Computed values

Pb$_2$Si$_4$As$_3$P$_3$, 2D form, on the lattice of Si4Ge2As3P3
functional: DFT (PBE)
remark: doubtful
CBM depth below vacuum: 4.09 eV

rhombohedral PbPtCl$_6$ (R-3m, rhombohedral)
functional: SevenNet-l3i5 (machine-learned potential)
remark: doubtful: it relaxed to a cell whose proportions differ from the given one's by over 8%
formation energy from the elements: -0.73 eV per atom

tetragonal TiNbO$_4$ (I-4m2, tetragonal), on the lattice of NbWO4
functional: DFT (PBE)
N(E) within ~0.2 eV of E$_F$: 0.541 states/eV per atom

monoclinic SiO$_2$ (C2/c, monoclinic)
functional: Vashishta (force field)
average volume per atom: 14.3 Å3/atom
experiment: volume 17.22 Å³/atom (diffraction)

MnP-type NiSi (Pnma, orthorhombic)
functional: CHGNet 0.3.0 (machine-learned potential)
average volume per atom: 12.2 Å3/atom
experiment: volume 12.15 Å³/atom (diffraction)

B2 CoSi, on the lattice of CoAl
functional: MS2
N(E) within ~0.2 eV of E$_F$: 0.150 states/eV per atom
average v$_F$: 8.728 10⁵ m/s
near-E$_F$ spin polarization: 43.61 %
maximum spin magnetic moment on a single atom: 0.941 μ_B

TiO2 (P42/nmc)
functional: mBJ
theoretical band-gap energy: 3.48 eV
experiment: TiO2 (phase not stated): band gap 3.03 eV (0 K, direct)

monoclinic Fe$_2$Pt$_2$PdNi (Cm, monoclinic), +3.6% uniaxial strain along [100]
functional: DFT (PBE)
N(E) within ~0.2 eV of E$_F$: 0.846 states/eV per atom
near-E$_F$ spin polarization: -51.85 %
maximum spin magnetic moment on a single atom: 2.994 μ_B

orthorhombic HfNbTi$_2$Si$_4$ (Pmmm, orthorhombic)
functional: DFT (PBE)
remark: doubtful: it includes the strain energy of another functional's geometry
formation energy from the elements: -0.45 eV per atom

PtO2, sheet, +1.6% biaxial strain in its plane
functional: DFT (LDA)
ionization potential: 7.02 eV

tetragonal GeO (P4/nmm, tetragonal), at 1.5 GPa
functional: rev-vdW-DF2
lowest zone-center optical phonon frequency (negative if imaginary): 116.8 1/cm

cubic BaZnFeH$_6$ (F-43m, cubic)
functional: DFT (PBEsol)
average volume per atom: 10.1 Å3/atom